Calculated properties

With PBEsol, we obtain for titanium vanadium oxide (TiV$_{3}$O$_{8}$) (space group P2/m, monoclinic) (at 15 GPa) a volume per atom of 9.3 Å³/atom.
Calculations on the Cr-Ga compound Cr$_{2}$Ga (space group I4/mmm, tetragonal) with LAK yield a volume per atom of 12.7 Å³/atom.
With optB88-vdW, we obtain for Hg$_{3}$SeTe$_{2}$ (space group P$\bar{3}$m1, trigonal) (remark: doubtful) a density of electronic states g(E) within roughly 0.2 eV on either side of the Fermi level of 0.510 states/eV per atom.
With PBEsol, we obtain for SiO2 (space group Cc) (+2.4% shear strain between [100] and [010]) an average nearest-neighbor distance of 1.616 Å, a distance from oxygen to the closest atom in its first coordination shell of 1.611 Å and a maximum first-shell O–neighbour separation r$_{max}$ of 1.623 Å.
Calculations on barium calcium titanium oxide (BaCaTi$_{2}$O$_{6}$) (space group Fm$\bar{3}$m, cubic) (+1.5% biaxial strain in the (111) plane, other dimensions held) with SevenNet-0 (machine-learned potential) yield a strain energy of 6.796 meV per atom and a mean in-plane stress (negative in compression) of 5.657 GPa.
Calculations on cesium tin selenide (Cs$_{2}$SnSe$_{3}$) (space group C2/m, monoclinic) with LDA yield a directionally averaged hole effective mass (harmonic mean) of 1.222 m0.
Calculations on tin cadmium oxide (SnCdO$_{2}$) (space group P4mm, tetragonal) with PBEsol+D3 yield a m$_{e}$* of 0.35 m0.
Calculations on titanium niobium aluminum carbide (Ti$_{3}$Nb$_{3}$Al$_{2}$C$_{4}$) (space group P$\bar{3}$m1, trigonal) with PBEsol yield a volume per atom of 12.8 Å³/atom.
Calculations on zirconium titanium nitride (ZrTiN$_{2}$) (space group P4/mmm, tetragonal) (+1% uniaxial strain along [001], other dimensions held) with PBE yield a density of electronic states g(E) within roughly 0.2 eV on either side of the Fermi level of 0.438 states/eV per atom, a strain energy of 1.504 meV per atom and a longitudinal stress in uniaxial tension (+) or compression (−) of 4.902 GPa.
Calculations on scandium tantalum boride (ScTaB$_{2}$) (space group Pmn2$_{1}$, orthorhombic) (+0.75% biaxial strain in the (010) plane) with LDA yield a computed band gap E$_{g}$ of 0.00 eV.
Calculations on HfSi$_{7}$C$_{8}$ (space group R3m, rhombohedral) with r2SCAN yield a ρ of 4.448 g/cm³, an average nearest-neighbor distance of 1.902 Å, a cell parameter a of 3.133 Å, a c lattice constant of 62.09 Å and an average distance from the Hf site to its 4 nearest neighbors of 2.092 Å.
Calculations on a sheet of As (+2% uniaxial strain in its plane, at right angles to a shortest lattice vector) with LDA (remark: doubtful: the gap is so narrow that the bands may be inverted) yield a directionally averaged hole effective mass (harmonic mean) of 0.057 m0.
With PBEsol, we obtain for GeSiO$_{4}$ (space group Cmmm, orthorhombic) (-0.75% uniaxial strain along [100]) (remark: without LO-TO splitting) a top zone-centre optical mode of 879 1/cm.
With PBE+D3(BJ), we obtain for W3ReS6Se2 (space group P3m1) a magnetic moment per atom of 0.04 μ_B/atom.
In the lab, PbBi2Te4 (phase not stated) at ambient pressure shows a band gap of 0.2 eV (approximate). With PBE, we obtain for PbBi2Te4 (space group I-4m2) (at 6 GPa) a computed band gap E$_{g}$ of 0.00 eV.
Measurements on ZrN (Fm-3m) find a volume of 11.99 Å³/atom (diffraction). Calculations on ZrN (zirconium mononitride) (space group P6$_{3}$/mmc, hexagonal) (started as NiAs type) with PBEsol yield a volume per atom of 12.3 Å³/atom.
With PBEsol, we obtain for Ge5HfN8 (space group I-4) (remark: doubtful) a ΔE$_{f}$ of -0.35 eV per atom.
Calculations on PdNi$_{3}$GeSi (space group Pmma, orthorhombic) with PBE yield a volume per atom of 12.6 Å³/atom.
Calculations on W$_{2}$Si$_{3}$Ge (space group Amm2, orthorhombic) (+0.8% biaxial strain in the (001) plane) with PBEsol yield a volume per atom of 14.0 Å³/atom.
With r2SCAN, we obtain for an ultrathin sheet of TiSSe a work function Φ of 5.48 eV.
Calculations on InGaAs2 (space group P3m1) with PBEsol yield a lowest zone-centre optic mode frequency (negative when imaginary) of 43.70 1/cm.
With WC, we obtain for Hf6CN5 (space group P-3m1) a density of electronic states g(E) within roughly 0.4 eV on either side of the Fermi level of 0.271 states/eV per atom.
In the lab, unstrained Cu2ZnSnSe4 (I-42m) shows a volume of 22.93 Å³/atom (diffraction). With r2SCAN, we obtain for Cu2ZnSnSe4 (space group I-42m) (+1.2% biaxial strain in the (001) plane) a volume per atom of 23.3 Å³/atom.
With MACE-MPA-0 (machine-learned potential), we obtain for the Ti-Mo-Ru-Ir compound TiMoRu$_{3}$Ir$_{3}$ (space group P4mm, tetragonal) a bulk modulus of 299 GPa.
With MACE-MPA-0 (machine-learned potential), we obtain for titanium scandium oxide (TiScO$_{3}$) (space group R3c, rhombohedral) (remark: without LO-TO splitting) a top zone-centre optical mode of 516 1/cm.
With PBE, we obtain for lanthanum yttrium scandium oxide (La$_{2}$YSc$_{3}$O$_{9}$) (space group P$\bar{3}$m1, trigonal) a ρ of 5.271 g/cm³, an average nearest-neighbor distance of 2.141 Å, a cell parameter a of 5.752 Å, a c lattice constant of 7.098 Å and an average distance from the Sc site to its 6 nearest neighbors of 2.047 Å.
With PBE, we obtain for molybdenum tungsten oxide (MoWO$_{5}$) (space group I4mm, tetragonal) (at 20 GPa) a cell parameter a of 5.279 Å, a c lattice constant of 6.896 Å, a ρ of 6.218 g/cm³, an average nearest-neighbor distance of 1.838 Å, a distance from oxygen to the closest atom in its first coordination shell of 1.800 Å and a maximum first-shell O–neighbour separation r$_{max}$ of 1.870 Å.
Calculations on scandium cadmium indium oxide (ScCdInO$_{4}$) (space group R3m, rhombohedral) with HSE06 yield a computed smallest direct gap of 2.818 eV.
Calculations on copper scandium aluminum oxide (Cu$_{2}$ScAlO$_{4}$) (space group P$\bar{3}$m1, trigonal) with revPBE yield a computed smallest direct gap of 2.195 eV.
Calculations on iron antimonide (Fe$_{2}$Sb) (space group P4/nmm, tetragonal) with r2SCAN yield a density of electronic states g(E) within roughly 0.2 eV on either side of the Fermi level of 0.448 states/eV per atom, a spin polarisation near the Fermi level of -20.45 % and a largest atomic spin magnetic moment of 2.776 μB.
Experiment gives Fe (Im-3m) a saturation moment per atom of 2.22 μB (from saturation magnetisation). Calculations on bcc iron (started as bcc) with revPBE yield a magnetic moment per atom of 2.19 μ_B/atom.
With PBEsol, we obtain for the Co-Ag-Cu-Pd compound CoAgCuPd (space group P3m1, trigonal) (+2.4% biaxial strain in the (0001) plane, other dimensions held) a magnetic moment per atom of 0.50 μ_B/atom.